| formula | symmetry | system | functional | remark | result | experimental value |
|---|---|---|---|---|---|---|
| tetragonal Ti2Pt2Ni2InAl | P-4m2, tetragonal | P = 9 GPa | HSE06 | without LO-TO splitting | maximum zone-center phonon frequency (no LO-TO splitting) 348 cm-1 | - |
| trigonal Cd3Be3S2Se4 | P3m1, trigonal | - | r2SCAN | - | lowest zone-centre optic mode frequency (negative when imaginary) 25.90 cm-1 | - |
| tetragonal CaMgPb | P4/nmm, tetragonal | P = 2 GPa | rMS-RPBEl | - | density of electronic states g(E) within roughly 0.2 eV on either side of the Fermi level 0.191 states/eV per atom | - |
| cubic nickel diarsenide | - | - | r2SCAN | - | density 7.292 g cm⁻³; mean nearest-neighbor separation 2.389 Å; unit-cell edge length a 5.748 Å; mean Ni–neighbor distance (6 nearest neighbors) 2.389 Å | density 7.24 g/cm³ (pyrite, 298 K), a = 5.77 Å (diffraction) |